{"formula": "PbCu2", "sg": "I4/mmm", "xc": "PET-OMat-S (machine-learned potential)", "elastic stiffness c44 [GPa]": 6.24, "νH": 0.417, "longitudinal sound velocity vl (polycrystalline) [km/s]": 2.966, "vt (polycrystal) [km/s]": 1.121, "elastic Debye temperature θD [K]": 144.9}
{"formula": "Sr2H2ClBr", "sg": "P4mm", "case": "at 12 GPa", "xc": "PET-OMAD-S (machine-learned potential)", "softest optical mode frequency at q = 0 (negative if unstable) [1/cm]": 110.6}
{"formula": "CoCu3", "sg": "Cmmm", "case": "+3% uniaxial strain along [100], other dimensions held", "xc": "BLYP", "density of states N(E) averaged over approximately EF ± 0.2 eV [states/eV per atom]": 0.686, "mean carrier speed at the Fermi energy [10⁵ m/s]": 3.447, "DOS spin polarization near EF [%]": -52.15, "maximum atom-resolved spin moment [μB]": 1.370}
{"formula": "Ge2Pb5C5", "sg": "P3m1", "case": "at 1 GPa", "xc": "SCAN", "density of states N(E) averaged over approximately EF ± 0.4 eV [states/eV per atom]": 0.303}
{"formula": "rock salt cadmium(II) telluride", "sg": "Fm-3m", "xc": "DFT-PBEsol", "remark": "doubtful: it includes the strain energy of another functional's geometry", "ΔE relative to the ZB phase [meV atom⁻¹]": 124.8}
{"formula": "MoZrSe4", "sg": "P-6m2", "case": "-1% biaxial strain in the (0001) plane", "xc": "rev-vdW-DF2", "strain energy per atom [meV atom⁻¹]": 2.686, "direction-averaged in-plane stress σip (positive for tension) [GPa]": -1.838}
{"formula": "platinum(IV) selenide", "case": "free-standing 2D crystal, on the lattice of ZrSe2", "xc": "HSEsol", "ionization potential (IP) [eV]": 6.34}
{"formula": "MoIrGe2", "sg": "P21", "xc": "rVV10", "density of states N(E) averaged over approximately EF ± 0.2 eV [states/eV per atom]": 0.649}
{"formula": "indium(III) antimonide", "xc": "DFT-PBE", "remark": "doubtful", "isotropic shear modulus μ (Hill approximation) [GPa]": 18.18, "E_Hill [GPa]": 46.80, "elastic stiffness c11 [GPa]": 53.05, "elastic stiffness c12 [GPa]": 28.41, "elastic stiffness c44 [GPa]": 23.60, "νH": 0.287, "expt.": "shear modulus = 23 GPa (isotropic average), Young's modulus = 61.9 GPa (zincblende, isotropic polycrystal average), C11 = 67.2 GPa (single crystal, 298 K, adiabatic), C12 = 36.7 GPa (zincblende, 298 K), C44 = 30.19 GPa (zincblende, single crystal, 298 K, adiabatic), Poisson's ratio = 0.298 (isotropic average of measured elastic constants)"}
{"formula": "lead titanium oxide", "sg": "R3m", "case": "+2% uniaxial strain along [0001], other dimensions held", "xc": "PBEsol0", "theoretical VBM–CBM gap [eV]": 4.13}
{"formula": "TaWPt2Te8", "sg": "P2/m", "xc": "AM05", "density of states N(E) averaged over approximately EF ± 0.4 eV [states/eV per atom]": 0.581}
{"formula": "AgSbSeTe", "sg": "P3m1", "xc": "DFT-PBE", "remark": "without LO-TO splitting", "maximum zone-center phonon frequency (no LO-TO splitting) [1/cm]": 146}